We ran r²SCAN on tetragonal BaIrGe (P4/nmm, #129) and found that its volume per atom is 30 A^3/atom. When a (001)-oriented slab of CoCr₂Te₄ (about 12 Å thick (on the ordered crystal's own axes)) is calculated with HSE06, the work function Φ is 4.9 eV. When the (010) surface of In3GaP3Sb (Amm2) (20.9 Å film) is calculated with GGA-PBEsol, the VBM depth below vacuum is 4.6 eV. We ran r²SCAN on a neutral Pt vacancy in Pt2Pd (I4/mmm) (27-atom cell) and found that its mean outward relaxation of the nearest neighbours around the defect is -0.058 Å and its maximum host-atom displacement is 0.077 Å. We ran SCAN on Cᵢ[0] in tetragonal Ta₂Pt₉Al (P4/mmm, #123) (24-atom cell, from the pure elements) (remark: doubtful: it includes the strain energy of another functional's geometry) and found that its energy of formation is 2.4 eV. When the (112̄0) facet of rhombohedral IrPd₂Sn₄ (R3̄m, #166) (10.5 Å film) is calculated with r2SCAN+SOC, the work function Φ is 4.6 eV. We ran GGA-PBEsol on the (101̄0) facet of hexagonal PtAg₅ (P6̄2m, #189) (4.3 Å film) and found that its work function Φ is 4.6 eV. We ran HSE06 on orthorhombic Y₃Ga (Cmmm, #65) and found that its Debye temperature derived from elastic moduli is 269.1 K. When a neutral Zr-on-Au antisite (next to 5 Au, 1 Sc and 4 Zr) in ScZr2Au6 (C2/m) (27-atom cell, from the pure elements) is calculated with PET-OMAD-S (machine-learned potential), the energy of formation is 1.2 eV. When the (112̄0) facet of rhombohedral Ba₂PdSe (R3̄m, #166) (6.8 Å film) is calculated with GGA-PBEsol, the VBM depth below vacuum is 3.1 eV. When orthorhombic BaIrIn₂ (Cmcm, #63) is calculated with MACE-MPA-0 (machine-learned potential), the volume per atom is 27 A^3/atom. In experiments on it, the volume is 25.71 Å³/atom (diffraction). We ran HISS on Al substituting for Ga in Ba2Mg2Ga (P-1) (1 in 6) and found that its average DOS within approximately ±0.4 eV of the Fermi level is 0.528 states/eV per atom. When P_S (site 1 of 3) in trigonal Cd₂Zn₄S₃Se₃ (P3m1, #156) (1 in 12) is calculated with HSE06, the calculated highest occupied to lowest unoccupied eigenvalue gap is 0.000 eV. We ran LDA on Sn substituting for Al in Pd2CuAl4 (P4/mmm) (1 in 16) (remark: doubtful: it includes the strain energy of another functional's geometry) and found that its energy of substitution is 0.9 eV. We ran LDA on vanadium replacing tungsten (next to 4 Ti and 10 W) in trigonal Ti₂W₇ (P3̄m1, #164) (1 in 28) and found that its average DOS within approximately ±0.4 eV of the Fermi level is 0.749 states/eV per atom. When the (010) surface of LiLa2O3H (Immm) (3.7 Å film) is calculated with GGA-PBEsol, the VBM depth below vacuum is 4.5 eV.